Computed values

Ag2CaO4 (I41/a, no. 88) by DFT-r2SCAN => magnetization M 0.00 μB/atom
Ca2Ru2O7 (Fd-3m), (110) surface by DFT-r2SCAN => valence band maximum below the vacuum level 5.14 eV
TiZrAs (I4/mmm, no. 139) by the RPA on formation and cohesion (on r2SCAN's orbitals) => RPA atomization energy per atom 5.50 eV/atom
Pd2SeI2(213) (I41/amd, no. 141) by r2SCAN+rVV10 (remark: may be polar) => γ_surf 0.50 J/m^2
Cs2HgTe (Fm-3m) by r2SCAN+rVV10 => crystal density 5.68 g/cm^3, signed distance to the hull of all other phases (positive above) 12 meV per atom, atomization energy per atom 2.14 eV/atom
La3Th3Si4 (Amm2), (010) surface by DFT-r2SCAN => workfunction 2.76 eV
Ga12PdHo4(111) (Im-3m, no. 229) by DFT-r2SCAN => γ_surf 1.17 J/m^2
Ga2Ca2O5 (Ima2, no. 46) by DFT-r2SCAN => crystal density 4.58 g/cm^3, signed distance to the hull of all other phases (positive above) 9 meV per atom, atomization energy per atom 5.30 eV/atom
AlSb2S4Br (C2/m, no. 12) by r2SCAN+rVV10 => bulk elastic modulus 36 GPa
FeMnZr (Amm2, no. 38), double counting: fixed, bands: pbesol, kelvin: 300 by PBEsol+DMFT at 300 K with a fixed double counting, paramagnetic => PM-state E_gap (DMFT) 0.0 eV, largest long-time local moment (z component, paramagnetic DMFT) 1.83 μB, largest equal-time local moment ⟨m_z²⟩^(1/2) from dynamical mean-field theory (DMFT) 2.73 μB
MgAgAs-type PtTiGe by DFT-HSE06 => calculated lowest direct bandgap 2.55 eV
AgMg2AlTe4 (I-42m) by GW (G0W0@r2SCAN) => calculated band-gap energy 3.18 eV
In2Te (Pnma, no. 62) by DFT-HSE06 => calculated band-gap energy 0.00 eV
GeMoO4 (I41md) by DFT-r2SCAN => bulk elastic modulus 248 GPa
MnNb2B2 (P4/mbm, no. 127) by DFT-r2SCAN => magnetization M 0.00 μB/atom
AlNa3H6 (P21/c, no. 14) by DFT-r2SCAN => mean atomic volume 11.2 Å^3/atom [experimental value: volume 11.48 Å³/atom (diffraction)]
TiErSi (P4/nmm, no. 129) by DFT-r2SCAN => shear modulus 62 GPa, E-modulus 154 GPa
BaMg2P2 (P-3m1) by the RPA on formation and cohesion (on r2SCAN's orbitals) => RPA atomization energy per atom 3.39 eV/atom, E_f (RPA) -1.15 eV/atom
LiSiBO4 (I-4, no. 82) by DFT-r2SCAN => shear modulus 77 GPa, E-modulus 184 GPa
TiO5S (C2/c, no. 15) by TASK => calculated Eg^dir − Eg (TASK) 0.01 eV
RhNi2P(112) (Cmcm, no. 63), no spin by DFT-r2SCAN => γ_surf 1.77 J/m^2
Zn7Rh (Fm-3m, no. 225) by DFT-r2SCAN => magnetization M 0.00 μB/atom
Ba4P2O (I4/mmm, no. 139) by diffusion Monte Carlo on cohesion (with LDA's fixed nodes, against r2SCAN) => DMC correction to the cohesive energy -0.14 eV/atom
In2O3 (Pbcn) by r2SCAN+rVV10 => crystal density 7.54 g/cm^3, signed distance to the hull of all other phases (positive above) 28 meV per atom, atomization energy per atom 4.65 eV/atom [experimental value: In2O3 (cubic, Ia-3): density 7.18 g/cm³ (298 K), cohesive energy 2152 kJ/mol (atomization energy at 0 K)]
low-temperature V3O5(310) by DFT-r2SCAN => γ_surf 1.21 J/m^2
Bi2Ba2O5(100) (P21/c, no. 14) by DFT-r2SCAN => γ_surf 0.31 J/m^2
InLa2Si2 (Pbam, no. 55) by DFT-r2SCAN => crystal density 5.82 g/cm^3, signed distance to the hull of all other phases (positive above) -20 meV per atom, atomization energy per atom 4.69 eV/atom, electronic density of states at the Fermi level N(EF) 0.36 per eV per atom
Mn3OF5 (C2/m, no. 12) by r2SCAN+U => formation energy from the elements -2.75 eV/atom
InPt(11-1) (C2/m, no. 12) by DFT-r2SCAN => γ_surf 1.07 J/m^2
γ-AgMgSb by DFT-r2SCAN => crystal density 6.11 g/cm^3, signed distance to the hull of all other phases (positive above) 20 meV per atom, atomization energy per atom 2.64 eV/atom, electronic density of states at the Fermi level N(EF) 0.12 per eV per atom
MnFeNb4O12 (P21212) by r2SCAN+U => formation energy from the elements -2.79 eV/atom
MgTi2P3O12 (R-3c, no. 167) by DFT-HSE06 => formation energy from the elements -2.72 eV/atom